First-principles data

- CsHSe (No. 11): LDA (remark: doubtful: it includes the strain energy of another functional's geometry) formation energy -0.7 eV/atom [experiment: CsHSe (Pm-3m): formation enthalpy -36.7 kcal/mol (298 K)]
- BrMg2N (No. 166): GGA-PBEsol static dielectric constant 16
- AlCuNiZn (No. 99), at the lattice parameters of PdCuZnAl: r²SCAN resistivity from phonons at 300 K (in the basal plane) 8.494 μΩ cm, resistivity from phonons at 300 K (along c) 9.545 μΩ cm, electron-phonon coupling constant λ 0.390, electrons' mean free path at 300 K 11.09 nm
- CaCuPt3Sr (No. 160): r2SCAN+SOC (remark: doubtful: it includes the strain energy of another functional's geometry) energy of mixing from Ca2Pt3Cu and Sr2Pt3Cu in the R-3m structure 9.933 meV/atom
- RuTa2 (No. 164): TPSS density of states within about 0.2 eV of the Fermi level 0.395 states/eV per atom
- N2O2S2Se (No. 15), under an applied pressure of 1 GPa: rVV10 volume 17 Å³/atom
- Ba2BrCuO2 (No. 166): vdW-DF2 volume 28 Å³/atom [experiment: volume 25.94 Å³/atom (diffraction)]
- Ca3I2MgNP (No. 6): PET-MAD-S 1.6+D3(BJ) (machine-learned potential) bulk modulus 44 GPa
- TaCo3S4 (P-43m): PBEsol+SOC (remark: not the ground state) calculated band gap 0.0 eV
- Mg3Pt2In (P4/mmm): MACE-MPA-0 (machine-learned potential) elastic constant C44 29.76 GPa, Poisson's ratio (Hill average) 0.341, longitudinal speed of sound in a polycrystal 3.369 km/s, transverse speed of sound in a polycrystal 1.655 km/s, elastic Debye temperature 210.2 K
- Cl2CsIn (No. 166), at the lattice parameters of CsInBr2: r²SCAN (remark: without LO-TO splitting) highest zone-center phonon 118 cm-1
- Al3BP4 (No. 38): GGA-PBEsol (remark: doubtful) mean electronic relative permittivity 9.435, long-wavelength refractive index (mean over directions) 3.072